Computed values

[PBEsol] Ga₄P₂AsSb in Cm: average nearest-neighbor distance around Ga (CN = 4) = 2.455 Å
[PBEsol] WNbMo₂ in Fm3̄m: density of electronic states g(E) within roughly 0.4 eV on either side of the Fermi level = 0.497 states/eV per atom
[revPBE] InAlP₂ in P4̄m2: direction-averaged hole mass m_h (harmonic mean) = 0.247 mₑ
[MACE-MPA-0 (machine-learned potential)] TaWSiGe in Pmm2, 1/1 superlattice (remark: doubtful: it relaxed to a cell whose proportions differ from the given one's by over 8%): volume = 16.0 A^3/atom
[r2SCAN] Zn₄TeSeS₂ in Cm, 1/1 superlattice: computed VBM–CBM gap = 1.43 eV
[PW91] γ-MoNi₃: volume = 11.9 A^3/atom [measured: volume = 11.90 Å³/atom (diffraction)]
[PET-OMat-S (machine-learned potential)] Fe₄Co₂AgAu in Pmmm, 1/1 superlattice: volume = 13.3 A^3/atom
[PBE] Cu₃RhN in Pm3̄m: volume = 11.6 A^3/atom